Calculations on monoclinic AuTeI [No. 14] with revPBE (remark: it relaxed far from the starting structure) yield a lattice constant a of 10.249 Å, a lattice constant b of 8.000 Å, a lattice constant c of 7.503 Å and a cell angle β of 91.82 degrees. When AuTeI (P21/c) is measured, a = 7.313, b = 7.624, c = 7.255 Å (crystal structure determination, on the paper's own axes). With PET-OMat, harmonic, on a structure that the potential relaxed and DFT didn't, we obtain for rock-salt TiN [Fm-3m] (remark: without LO-TO splitting) a highest zone-center phonon frequency of 487 cm-1. Calculations on Na3MoO4Cl [P4/nmm] with r2SCAN yield a volume of 16.4 Å³/atom. In experiments on it, the volume is 16.66 Å³/atom (296 K, diffraction). With PBE+D3, we obtain for rock-salt CaTe [Fm-3m] an elastic constant C33 of 99.3 GPa, an elastic constant C44 of 18.7 GPa and an elastic constant C66 of 18.7 GPa.